Computed values

We ran revPBE+D3 on beta-potassium hexafluoroaluminate and found that its volume is 16.0 Å³ per atom.
When ZrB2 (P6/mmm) is measured, the volume is 10.18 Å³/atom (diffraction). We ran r2SCANh on AlB2-type ZrB2 (P6/mmm) and found that its volume is 10.2 Å³ per atom.
In the lab, Zr5Pb3 (P63/mcm) shows a = 8.529, c = 5.864 Å (D8_8). When Zr<sub>5</sub>Pb<sub>3</sub> (P6<sub>3</sub>/mcm) is calculated with HSE06+D3, the lattice constant a is 8.451 Å and the lattice constant c is 5.725 Å.
We ran PBE on AgPd(IO<sub>3</sub>)<sub>3</sub> (P-1) (remark: it relaxed far from the starting structure) and found that its lattice constant a is 7.488 Å, its lattice constant b is 8.911 Å, its lattice constant c is 8.198 Å, its cell angle α is 65.83 degrees, its cell angle β is 81.86 degrees and its cell angle γ is 88.71 degrees.
Experiment gives Nb (Im-3m) a C44 of 28.7 GPa (bcc, single crystal, adiabatic). We ran optB86b-vdW on bcc niobium metal and found that its elastic constant C33 is 254 GPa, its elastic constant C44 is 13.7 GPa and its elastic constant C66 is 13.7 GPa.
When LaNbO4 (C2/c) is measured, the refractive index is 2.187 (fergusonite, single crystal, greatest principal value). We ran PBE0 on fergusonite lanthanum niobate (remark: of the electrons alone, at long wavelengths) and found that its refractive index is 2.03 and its birefringence is 0.0846.
Experimentally, Sr2TiO4 (I4/mmm) has a = 3.884, c = 12.589 Å (295 K, powder XRD). When Ruddlesden-Popper Sr2TiO4 (I4/mmm) is calculated with r2SCANh, the lattice constant a is 3.879 Å and the lattice constant c is 12.560 Å.
When filled skutterudite PrRu4P12 is calculated with r2SCAN, the volume is 15.5 Å³ per atom.
In the lab, MgF2 (P42/mnm) shows a = 4.621 Å (tetragonal). We ran rVV10 on rutile magnesium fluoride and found that its lattice constant a is 4.666 Å and its lattice constant c is 3.083 Å.
We ran revTPSS on ZrAu<sub>2</sub> (I4/mmm) and found that its spin moment of Zr is 0.00 μB.
When YCd<sub>4</sub>O(BO<sub>3</sub>)<sub>3</sub> (Cm) is calculated with SCAN, the calculated least direct gap is 2.74 eV.
When Ba<sub>2</sub>B<sub>6</sub>O<sub>9</sub>(OH)<sub>4</sub> (P2<sub>1</sub>) is calculated with r2SCANh, the calculated band gap is 6.98 eV.
As measured, CsSnCl3 (Pm-3m) has a band gap of 2.83 eV (cubic perovskite, powder, 300 K, UV-visible diffuse reflectance). When cubic cesium tin trichloride (cell and ions relaxed in r2SCAN+rVV10) is calculated with HISS, the calculated least direct gap is 1.34 eV.
We ran vdW-DF-cx on L21 Co<sub>2</sub>FeGe and found that its volume is 11.4 Å³ per atom.
As measured, CsDyZnTe3 (Cmcm) has a volume of 35.46 Å³/atom (153 K, diffraction). When CsDyZnTe3 (Cmcm) is calculated with B3LYP, the volume is 39.6 Å³ per atom.
Experimentally, ThO2 (Fm-3m) has a C44 of 79.7 GPa (cubic, single crystal, 298 K). We ran revTPSS on thorianite (thoria) and found that its elastic constant C33 is 362 GPa, its elastic constant C44 is 76.6 GPa and its elastic constant C66 is 76.6 GPa.